DFT results

We ran r2SCAN on CsAu (P42/nmc) and found that its formation energy is -0.33 eV/atom.
When Fe5CoP3 (Amm2, No. 38) is calculated with r2SCAN, the formation energy is -0.35 eV/atom.
We ran r2SCAN on Pt2Bi (Fd-3m, No. 227) and found that its formation energy is 0.01 eV/atom.
When Li5Cr2H13 (P1) is calculated with r2SCAN, the formation energy is -0.20 eV/atom.
We ran r2SCAN+rVV10 on RbAuSeS (Cmmm, No. 65) and found that its formation energy is -0.69 eV/atom.
We ran r2SCAN+rVV10 on Sr2AuO2I (R-3m) and found that its formation energy is -2.10 eV/atom.
We ran r2SCAN on Ta2NbPN (Cmcm, No. 63) and found that its formation energy is -0.95 eV/atom.
We ran HSE06 on LuAlWO6 (P312, No. 149) and found that its formation energy is -2.87 eV/atom.
When Ag2Ga3Cl13 (P1, No. 1) is calculated with r2SCAN+rVV10, the formation energy is -1.07 eV/atom.
When ordered Ge0.2Si0.8O2 (P4/mcc, No. 124) is calculated with r2SCAN, the formation energy is -2.74 eV/atom.
When ScIrGa (Pnma) is calculated with r2SCAN, the formation energy is -0.94 eV/atom.
We ran r2SCAN+rVV10 on I3Br (Pmm2, No. 25) (spin polarization neglected) and found that its formation energy is 0.02 eV/atom.
We ran r2SCAN on Li2RhCdIn (R-3m, No. 166) and found that its formation energy is -0.34 eV/atom.
When GdMgAu (P-62m) is calculated with r2SCAN+rVV10, the formation energy is -0.67 eV/atom.
We ran PBE on Sc3Pt3AlSi2 (P-62m, No. 189) and found that its formation energy is -1.16 eV/atom.
When MgSc2S4 (Fd-3m) is calculated with r2SCAN+D3, the formation energy is -2.08 eV/atom.
When Na2CdGeO4 (I-4) is calculated with r2SCAN, the formation energy is -1.76 eV/atom.
When Si3(NH3)NH4Br7 (P1, No. 1) is calculated with r2SCAN+D4, the formation energy is -0.58 eV/atom.
When InOF (Cmmm, No. 65) is calculated with r2SCAN, the formation energy is -2.23 eV/atom.
We ran r2SCAN on Zr3Pd2CuGa3 (P-62m) and found that its formation energy is -0.66 eV/atom.
When Li3Mn2BeP3 (Cm) is calculated with r2SCAN+rVV10, the formation energy is -0.67 eV/atom.
We ran HSE06+D3 on TlNdSe2 (R-3m, No. 166) and found that its formation energy is -1.56 eV/atom.
We ran r2SCAN+rVV10 on Pb2CdO2Br2 (C2/m, No. 12) and found that its formation energy is -1.27 eV/atom.
When thortveitite-type Mg2As2O7 is calculated with PBE, the formation energy is -1.83 eV/atom.
When RhIrTe4 (P-3m1) is calculated with r2SCAN, the formation energy is -0.38 eV/atom.
When Ta3CoTe (Pmmn, No. 59) is calculated with r2SCAN+rVV10, the formation energy is 0.17 eV/atom.
When SrCu(SeO3)2 (C2/c, No. 15) is calculated with r2SCAN, the formation energy is -1.44 eV/atom.
When rhombohedral LaFeO3 is calculated with r2SCAN+rVV10, the formation energy is -2.85 eV/atom. When LaFeO3 (Pnma) is measured, the formation enthalpy is -1351 kJ/mol (compiled experimental thermochemistry).
When SrCuScSe3 (Cmcm, No. 63) is calculated with HSEsol, the formation energy is -1.71 eV/atom.
When LiNbO3-type MnSnO3 is calculated with r2SCAN+U, the formation energy is -1.97 eV/atom.
When Na2(OH)I (Cmcm, No. 63) is calculated with PBE, the formation energy is -1.28 eV/atom.
We ran r2SCAN+rVV10 on RbF·H2O (Pnma, No. 62) and found that its formation energy is -1.83 eV/atom.